Simulation summary

At the evGW@r2SCAN level, VRbBr<sub>6</sub> (F-43m) (on the lattice of CsVBr6) shows a theoretical min. direct gap of 3.658 eV and a median of the energy distribution of optical transitions of 6.724 eV.
According to DD-r2SCANH, MgPb<sub>2</sub>Si<sub>2</sub>O<sub>7</sub> (P-42<sub>1</sub>m) has a theoretical min. direct gap of 5.090 eV.
At the MVS level, C4H9N (P21/c) (+4.5% shear strain between [100] and [010]) (remark: doubtful: the cell may not be fully relaxed) shows a theoretical min. direct gap of 4.801 eV.
According to HSE06, LiInO<sub>2</sub> (P6<sub>3</sub>/mmc) (on the lattice of YLiO2) has a theoretical min. direct gap of 2.981 eV.
At the SCAN0 level, Pb2Zn2S3Te (Amm2) (at 2 GPa) shows a theoretical min. direct gap of 2.379 eV.
At the DD-r2SCANH level, CBrN (Pmmn) (+1.6% biaxial strain in the (010) plane, other dimensions held) shows a theoretical min. direct gap of 8.815 eV.
According to SG4, ilmenite-type ZnSiO<sub>3</sub> (R-3) (+2% biaxial strain in the (10-10) plane, other dimensions held) has a theoretical min. direct gap of 3.595 eV.
According to evGW@r2SCAN, ZnSnSe<sub>2</sub> (P3m1) (at 4 GPa) has a theoretical min. direct gap of 0.920 eV.
At the WC level, Al<sub>3</sub>Ga<sub>5</sub>Sb<sub>6</sub>As<sub>2</sub> (Cm) shows a theoretical min. direct gap of 0.331 eV.
According to PBE0, Tl<sub>2</sub>LaAcTe<sub>3</sub>Se (C2/m) (+1% biaxial strain in the (001) plane) has a theoretical min. direct gap of 2.740 eV.
At the r2SCANh level, Al<sub>2</sub>Li<sub>2</sub>SiS<sub>6</sub> (Cc) shows a theoretical min. direct gap of 4.085 eV.
At the PBEsol level, HfScNO<sub>2</sub> (I2<sub>1</sub>2<sub>1</sub>2<sub>1</sub>) (+2% biaxial strain in the (001) plane) shows a theoretical min. direct gap of 2.331 eV.
At the r2SCAN level, Ti2Fe2Ir2AlGa (P-4m2) shows a theoretical min. direct gap of 0.410 eV.
At the HSE06 level, AlFeNaH<sub>6</sub> (P312) shows a theoretical min. direct gap of 3.528 eV.
At the LDA level, Al<sub>2</sub>InAs<sub>3</sub> (Imm2) (+2% uniaxial strain along [001], other dimensions held) shows a theoretical min. direct gap of 0.947 eV.
According to mBJ, Rb4ZnCdGeSn (Cm) (on the lattice of Rb4ZnCdPbSn) has a theoretical min. direct gap of 0.857 eV.
According to HSE06, Y2ScInN4 (Pmmm) (on the lattice of Y2ScGaN4) has a theoretical min. direct gap of 1.793 eV.
According to HSE06, NaAlSiO4 (I-4) has a theoretical min. direct gap of 6.706 eV.
At the PBEsol level, BaGa2Te4 (Cccm) shows a theoretical min. direct gap of 0.512 eV.
At the MS1 level, Cu2CdSiTe4 (Ama2) (+4.5% shear strain between [100] and [010]) shows a theoretical min. direct gap of 0.524 eV.
At the M08-HX level, Sn2TeS6 (P-31m) shows a theoretical min. direct gap of 3.968 eV.
According to HSE06, double perovskite ScNaCs<sub>2</sub>Cl<sub>6</sub> (Fm-3m) has a theoretical min. direct gap of 5.564 eV.
According to CAM-B3LYP, 2H-ScCuO2 (P63/mmc) has a theoretical min. direct gap of 7.006 eV. When ScCuO2 (3-layer polytype, R-3m) is measured, the optical gap is 3.88 eV (powder, UV-vis absorption spectra).
According to HSE06, GaInPAs (Pmm2) has a theoretical min. direct gap of 1.132 eV.
At the GW (G0W0@PBEsol) level, SnGeSSe (P21/m) (+2% biaxial strain in the (001) plane) shows a theoretical min. direct gap of 1.503 eV.
According to HSE06, wurtzite GaAs (+1.5% biaxial strain in the (11-20) plane) has a theoretical min. direct gap of 1.024 eV, a hole effective mass m<sub>h</sub>* harmonically averaged over directions of 0.144 m₀, a strain energy of 4.856 meV atom⁻¹ and a mean in-plane stress (negative in compression) of 2.321 GPa. Measurements on unstrained GaAs (F-43m) find a hole mass of 0.5 m_e (averaged). Measurements on unstrained GaAs (zincblende, F-43m) find a band gap of 1.42 eV (297 K, earlier measurement quoted from literature).
At the HSE06+D3 level, C20H16Br2 (P-1) (at 6 GPa) shows a theoretical min. direct gap of 4.002 eV and a hole effective mass m<sub>h</sub>* harmonically averaged over directions of 1.921 m₀.
At the r2SCAN level, TlNaBi2Ti4O12 (Amm2) shows a theoretical min. direct gap of 2.161 eV.
At the HSE06+D3(BJ) level, PtSnS<sub>2</sub>Se<sub>2</sub> (Pm) (on the lattice of TiPtS2Se2) shows a theoretical min. direct gap of 1.418 eV.
At the B3PW91 level, PbSn<sub>2</sub>Te<sub>3</sub> (C2/c) shows a theoretical min. direct gap of 0.943 eV.
At the rev-vdW-DF2 level, CdLiCl<sub>3</sub> (Cmc2<sub>1</sub>) shows a theoretical min. direct gap of 3.072 eV.
At the r2SCAN level, CdI2-type SiS<sub>2</sub> shows a theoretical min. direct gap of 2.372 eV.